Calculated properties

compound  symmetry  case  method  remark  result  experiment
ZrTa3N3  P63mc  -  r2SCAN  -  volume per atom 12 Å³ per atom  -
Ce2CuAs4  I-4m2  -  PBE  -  volume per atom 21 Å³ per atom  -
LiNi4O4F  P4/nmm  -  r2SCAN+U  -  total magnetic moment per atom 0.0 μB per atom  -
Na2ZnSe2  Ibam  -  r2SCAN  -  total magnetic moment per atom 0.0 μB per atom  -
Cs2CeF6  P-3m1  -  PBE  -  volume per atom 22 Å³ per atom  -
KCo2F6  F-43m  -  r2SCAN+U  -  mass per unit volume 3.67 g/cm^3; signed distance to the hull of all other phases (positive above) 29 meV/atom  -
Cr2IrB2  Cmmm  -  r2SCAN  -  total magnetic moment per atom 0.0 μB per atom  -
CuCoF6  C2/m  -  r2SCAN+U  -  mass per unit volume 4.05 g/cm^3; signed distance to the hull of all other phases (positive above) 9 meV/atom  -
CaTe2  Pa-3  -  HSE06  -  calculated direct gap E_g^dir 2.64 eV  -
CoMnO2  P-4m2  -  r2SCAN+U  -  max. atomic moment 3.97 μB; magnetization 0.00 T; magnetic energy difference ΔE = E_other − E_FM (lowest-energy other order) -151 meV per magnetic atom  -
KVWBr6  P312  -  r2SCAN+U  the magnetic order is undecided  total magnetic moment per atom 0.7 μB per atom  -
zirconium monoboride  Cmcm  -  r2SCAN  -  bulk elastic modulus 175 GPa  -
Mg2NiCo2O5  P-1  -  r2SCAN+U  -  max. atomic moment 2.62 μB; magnetization 0.74 T; magnetic energy difference ΔE = E_other − E_FM (lowest-energy other order) -33 meV per magnetic atom  -
U3Rh3Ga8  Imm2  -  r2SCAN  -  total magnetic moment per atom 0.0 μB per atom  -
Th2Co2Al  C2/c  -  r2SCAN  -  bulk elastic modulus 106 GPa  -
WSb2O6  P-1  -  r2SCANh  -  calculated direct gap E_g^dir 2.49 eV; calculated band gap with SOC 2.47 eV; mass per unit volume 6.81 g/cm^3; signed distance to the hull of all other phases (positive above) -18 meV/atom  WSb2O6 (tungstibite, P21212): density = 6.9 g/cm³ (single crystal); WSb2O6 (P-1): band gap = 2.38 eV (nanostructure, UV-vis absorption edge of a suspension)
vanadia  R-3m  -  r2SCAN  -  volume per atom 16 Å³ per atom  V2O5 (Pmmn): volume = 12.91 Å³/atom (diffraction)
VSbO5  Cc  element: H  r2SCAN+U  -  H intercalation capacity 106 mAh/g; maximum lattice strain upon complete hydrogen intercalation 2.3 %  -
IrVO4  Cc  -  r2SCAN+rVV10  -  mass per unit volume 8.29 g/cm^3; signed distance to the hull of all other phases (positive above) 24 meV/atom; E_coh per atom 5.80 eV/atom  -
beryllium silicon nitride  P-4m2  -  r2SCAN  -  mass per unit volume 3.27 g/cm^3; signed distance to the hull of all other phases (positive above) 9 meV/atom; E_coh per atom 5.90 eV/atom  BeSiN2 (wurtzite, P63mc): density = 3.24 g/cm³ (X-ray density)
Fe2NiAl  F-43m  -  r2SCAN  -  mass per unit volume 7.07 g/cm^3; signed distance to the hull of all other phases (positive above) 50 meV/atom; E_coh per atom 4.68 eV/atom; density of states at the Fermi energy 0.31 per eV per atom  -
SrCoPH  P4/nmm  -  r2SCAN  the magnetic order is undecided  max. atomic moment 0.58 μB; magnetization 0.10 T; magnitude of the spin polarization at the Fermi level 35 %; magnetic energy difference ΔE = E_other − E_FM (lowest-energy other order) 0.0 meV per magnetic atom  -
TlBiF4  Pmn2_1  -  G0W0 from r2SCAN (with r2SCAN's spin-orbit coupling added)  -  smallest direct bandgap in single-shot GW (G₀W₀) with spin–orbit effects 5.84 eV; calculated G₀W₀+SOC gap difference E_g(direct) − E_g(fundamental) 0.38 eV  -
AgSrScTe3  Cmcm  -  r2SCAN+rVV10  -  shear modulus of elasticity 20 GPa; Young's modulus 52 GPa  -
Cs4NiO5  P-1  -  r2SCAN+U  -  calculated energy gap 0.2 eV  -
ferric iodate  P6_3  -  r2SCAN  -  volume per atom 15 Å³ per atom  -
FeNi2Pt  P4/mmm  transition: Curie  PBE linear response  -  Weiss constant θ from linear-response J_ij 643 K; magnon band width W_mag (linear-response method) 151 meV  -
AgBrCl4  C222_1  -  PBE  -  formation energy -0.2 eV/atom  -
La3SnSe3  P4/nmm  -  r2SCAN+rVV10  -  volume per atom 28 Å³ per atom  -
Ga2ZrS4  P3m1  -  r2SCAN+rVV10  -  mass per unit volume 3.81 g/cm^3; signed distance to the hull of all other phases (positive above) 7 meV/atom; E_coh per atom 4.68 eV/atom  -
ordered Zr0.5Ti0.5Si  Pmc2_1  -  the RPA on formation and cohesion (on PBEsol's orbitals)  from hcp Zr and hcp Ti  E_f (RPA) -0.80 eV/atom  -
Cu2HgHfTe4  Pma2  -  HSEsol  -  calculated energy gap 1.9 eV  -